DFT results

## As2 In5 P2 Sb1 [Imm2], (001) plane strained biaxially by -3%
PET-OMAD-S+D3(BJ) (machine-learned potential) results
V/N: 27 Å^3/atom

## Ga1 O6 Pb2 Sb1 [P4/mmm], (100) plane strained biaxially by -1%
PBE results
V/N: 13 Å^3/atom

## C3 Si3 Sn2 Zr2 [R3m]
MACE-MPA-0 (machine-learned potential) results
V/N: 17 Å^3/atom

## FePtPdNi [P2/m], +1.5% uniaxial strain along [100]
PBE results
V/N: 14 Å^3/atom

## hcp Tl
PBE+D3(BJ) results
V/N: 30 Å^3/atom
observed: volume 28.04 Å³/atom (5 K, diffraction)

## Co1 Ga2 Li1 [Fm-3m]
LDA results
V/N: 12 Å^3/atom

## In3 N1 Sb2 [Immm]
LDA results
V/N: 22 Å^3/atom

## Hf1 O8 Ti3 [P2]
PET-OMAD-S (machine-learned potential) results
V/N: 11 Å^3/atom

## Ge2 Mo1 Si4 W2 [C2], (001) plane strained biaxially by -2.4%
LDA results
V/N: 13 Å^3/atom

## WP [P-6m2]
LAK results
V/N: 15 Å^3/atom
observed: WP (Pnma): volume 14.39 Å³/atom (diffraction)

## B1 In1 N2 [P3m1]
LDA results
V/N: 10 Å^3/atom

## Ba2 In1 Nb1 O6 [P4/mmm]
PBE results
V/N: 15 Å^3/atom

## O2 Si1 [Fddd], under uniaxial strain of +1.2% in the [001] direction
SevenNet-l3i5 (machine-learned potential) results
V/N: 14 Å^3/atom
observed: unstrained O2 Si1 (P3221): volume 12.55 Å³/atom (diffraction)

## As1 In3 P2 [Imm2], under uniaxial strain of +3% in the [100] direction
PBE results
V/N: 28 Å^3/atom

## Li2 O6 Os1 Ta1 [R3]
PBEsol results
V/N: 10 Å^3/atom

## O3 Sr1 Zr1 [Cmcm], (001) plane strained biaxially by -1.5%
PBEsol results
V/N: 14 Å^3/atom
observed: unstrained O3 Sr1 Zr1 (Pnma): volume 13.79 Å³/atom (diffraction)

## Ge2 Hf1 Ti1 [Cmmm]
PBEsol results
V/N: 17 Å^3/atom

## N2 Ti1 Zr1 [P4/mmm]
WC results
V/N: 11 Å^3/atom

## Pb2ZrTiO6 [I4mm]
LDA results
V/N: 13 Å^3/atom

## TiTaNb5N7 [Cm]
PBEsol results
V/N: 10 Å^3/atom

## B2 HfRu [Pm-3m]
PBE results
V/N: 17 Å^3/atom
observed: volume 16.77 Å³/atom (diffraction)

## F4 K3 Rb1 [Cmmm]
PET-MAD-S 1.6 (machine-learned potential) results
V/N: 20 Å^3/atom

## PtAgCuAl [Pmmm]
SevenNet-l3i5 (machine-learned potential) results
V/N: 15 Å^3/atom

## YCrGe2 [Cmcm]
PBEsol results
V/N: 19 Å^3/atom

## Sc2 Se2 Te1 [I-4m2]
PBEsol results
V/N: 28 Å^3/atom

## Al1 Hf1 Ni1 [P-62m]
LAK results
V/N: 16 Å^3/atom

## delta-MoN [P6_3mc], under uniaxial strain of +2% in the [0001] direction
MACE-MPA-0 (machine-learned potential) results
remark: doubtful
V/N: 10 Å^3/atom
observed: unstrained MoN (P63mc): volume 10.01 Å³/atom (diffraction)

## Cs2 Hf1 I6 [Fm-3m]
SevenNet-0+D3(BJ) (machine-learned potential) results
V/N: 43 Å^3/atom
observed: volume 43.46 Å³/atom (diffraction)

## Pb1 S1 Se1 Sn1 [P2/m]
PET-OMAD-S (machine-learned potential) results
V/N: 26 Å^3/atom

## Pt4GeSi3 [Pmc21]
r2SCAN results
V/N: 15 Å^3/atom

## Cl1 I2 Na3 [P-3m1], (0001) plane strained biaxially by -1.5%
PBE+D3 results
V/N: 29 Å^3/atom

## Nb1 O6 Pb2 Zr1 [P4mm]
MACE-MPA-0 (machine-learned potential) results
V/N: 15 Å^3/atom